According to hybrid DFT (HSE06), orthorhombic GeS in Pnma has a computed minimum direct band gap of 1.825 eV. Measurements on GeS (Pnma) find a smallest direct gap of 1.59 eV (single crystal, 295 K, photoreflectance).
According to hybrid DFT (HSE06), a nanosheet of In₅GaSe₆ has a computed minimum direct band gap of 2.628 eV.
According to HSE06@PBE, PbTeO₃ in P2₁/m (+2% strain along [010], no Poisson relaxation) has a computed minimum direct band gap of 3.498 eV.
According to DFT-PBE, HfSnO₄ in R3̄m has a computed minimum direct band gap of 2.889 eV.
At the PBE+D3 level, InGa2Al3As6 in Pm (+1.5% shear strain between [010] and [001]) shows a computed minimum direct band gap of 0.908 eV.
At the DFT (LDA) level, cryolite-type Na₃YCl₆ shows a computed minimum direct band gap of 4.985 eV.
According to DFT (LDA), Ba₂ScTaO₆ in Amm2 has a computed minimum direct band gap of 1.699 eV. Experiment gives Ba2ScTaO6 (Fm-3m) a band gap of 4.66 eV (powder, diffuse reflectance).
At the hybrid DFT (HSE06) level, LiBiTi₂O₆ in R3 ((0001) in-plane biaxial strain of +2%, no out-of-plane cell relaxation) shows a computed minimum direct band gap of 4.222 eV.
At the DFT-PBE level, SnSiC2 in P63mc shows a computed minimum direct band gap of 2.166 eV.
At the DFT-PBEsol level, Pb2HfSnO6 in Pmm2 shows a computed minimum direct band gap of 2.444 eV.
At the DFT-PBEsol level, NiO in P6₃/mmc shows a computed minimum direct band gap of 0.576 eV. In the lab, NiO (R-3m) shows a band gap of 4.0 eV (powder, O K-edge x-ray emission and absorption).
According to hybrid DFT (HSE06), Ba₃HfTi₂O₉ in P4mm has a computed minimum direct band gap of 3.404 eV.
According to TPSS, Hf₃ZrSe₈ in P4̄m2 has a computed minimum direct band gap of 0.279 eV.
According to hybrid DFT (HSE06), ScBiO3 in R32 has a computed minimum direct band gap of 3.258 eV.
At the HSE06@PBE level, MgZn₂O₃ in Imm2 (shear strain of +5.4% between the [001] and [100] directions) shows a computed minimum direct band gap of 3.061 eV. Measurements on MgZn2O3 (alloy, P63mc) find a band gap of 3.99 eV (film, optical transmission).
According to GW (G0W0 from LDA), AlN in Fm3̄m has a computed minimum direct band gap of 7.018 eV. In the lab, AlN (F-43m) shows a smallest direct gap of 5.93 eV (film, spectroscopic ellipsometry).
According to PBE+D3(BJ), WMoSe₄ in P3̄m1 (fixed WMoS₄ cell) has a computed minimum direct band gap of 1.154 eV. In the lab, unstrained WMoSe4 (alloy, P63/mmc) shows a smallest direct gap of 1.6 eV (80 K, reflectance).
At the HSE03 level, GeBiSbTe₄ in R3̄m shows a computed minimum direct band gap of 0.656 eV. In the lab, GeBiSbTe4 (R-3m) shows a band gap of 0.2 eV (trigonal).
According to HSEsol, YSc₂N₃ in Immm has a computed minimum direct band gap of 1.451 eV.
According to GW (G0W0 from PBE), PbS in Cmcm has a computed minimum direct band gap of 1.447 eV. Experimentally, PbS (rocksalt, Fm-3m) has a smallest direct gap of 0.41 eV (300 K).
According to optB86b-vdW, MoWTe₄ in P6̄m2 has a computed minimum direct band gap of 0.899 eV.
According to DFT (LDA), Ga₃AlP₄ in P4̄m2 has a computed minimum direct band gap of 1.482 eV.
At the HSE06@PBE level, cubic double perovskite Sr₂ZnWO₆ shows a computed minimum direct band gap of 4.849 eV.
According to hybrid DFT (HSE06), Zn₄S₃O in P3m1 (under biaxial strain of +1% in the (0001) plane) has a computed minimum direct band gap of 2.133 eV.